Simulation summary

LDA run on 2H-CuInO2 (space group P63/mmc), -1.2% biaxial strain in the (0001) plane finished: volume = 13.0 Å^3/atom; vs observed: unstrained CuInO2 (R-3m): volume = 13.60 Å³/atom (diffraction)
PBE+D3(BJ) run on cubic HfSe₂ (space group Pa3̄) (remark: doubtful) finished: modulus of elasticity (Hill average) = 87.09 GPa
LDA run on trigonal Cs₅RbCl₆ (space group P3̄m1) (remark: doubtful: it includes the strain energy of another functional's geometry) finished: enthalpy of formation = -2.14 eV per atom
GLLB-SC run on Bi2BrICl4, sheet finished: conduction-band effective mass = 0.76 m_e
PBE run on CrVO₄-III finished: maximum local spin moment = 2.302 μ_B; vs observed: ordered moment = 2.1 μB (powder, for Cr, 4.2 K, low-resolution neutron diffraction)
PBEsol run on hexagonal Ti₃Co₃Ge₂Si (space group P6̄), (0001) plane strained biaxially by -1% finished: volume = 12.9 Å^3/atom
PBE+D3(BJ) run on rhombohedral In₂TeSe (space group R3m) finished: G_H = 13.36 GPa, modulus of elasticity (Hill average) = 34.06 GPa, c11 = 54.54 GPa, c12 = 16.25 GPa, c13 = 15.02 GPa, c33 = 32.54 GPa
PBE run on trigonal MoReS₂Se₂ (space group P3m1) (remark: doubtful: it includes the strain energy of another functional's geometry) finished: enthalpy of formation = -0.48 eV per atom
PBEsol run on tetragonal La₂WO₆ (space group I4̄2m), (001) plane strained biaxially by -2% finished: volume = 16.0 Å^3/atom; vs observed: unstrained La2WO6 (Pmn21): volume = 15.04 Å³/atom (298 K, diffraction)
PBE0 run on rock-salt CsBr (space group Fm-3m), at 1 GPa finished: calculated lowest direct bandgap = 6.519 eV; vs observed: CsBr (CsCl type, Pm-3m) at ambient pressure: band gap = 7.3 eV (mostly low-temperature values)
SevenNet-0 (machine-learned potential) run on tetragonal HfPtS₄ (space group P4̄m2) finished: enthalpy of formation = -0.62 eV per atom
PBE run on trigonal La₃YO₆ (space group P3m1) finished: a-axis lattice constant = 3.882 angstrom, unit-cell parameter c = 12.23 angstrom, mass per unit volume = 6.257 g/cm³, avg. NN distance r_NN = 2.385 angstrom, shortest La nearest-neighbour distance = 2.328 angstrom, longest La–neighbour distance in the first coordination sphere = 2.681 angstrom
vdW-DF-C09 run on hexagonal GaS, (0001) plane strained biaxially by +3% finished: volume = 22.5 Å^3/atom; vs observed: unstrained GaS (P63/mmc): volume = 21.57 Å³/atom (diffraction)
SevenNet-0 (machine-learned potential) run on CoNiGeSi (space group Pmm2), -2% biaxial strain in the (100) plane finished: volume = 12.1 Å^3/atom
PBEsol run on rhombohedral Sc (space group R3̄m) finished: a-axis lattice constant = 3.256 angstrom, unit-cell parameter c = 23.12 angstrom, mass per unit volume = 3.166 g/cm³, avg. NN distance r_NN = 3.170 angstrom, shortest Sc nearest-neighbour distance = 3.157 angstrom, longest Sc–neighbour distance in the first coordination sphere = 3.256 angstrom; vs observed: Sc (hexagonal, P63/mmc): density = 2.99 g/cm³ (298 K)
PET-MAD-S 1.6 (machine-learned potential) run on monoclinic Cd₂Al₃InSe₈ (space group C2) finished: G_H = 20.15 GPa, modulus of elasticity (Hill average) = 50.96 GPa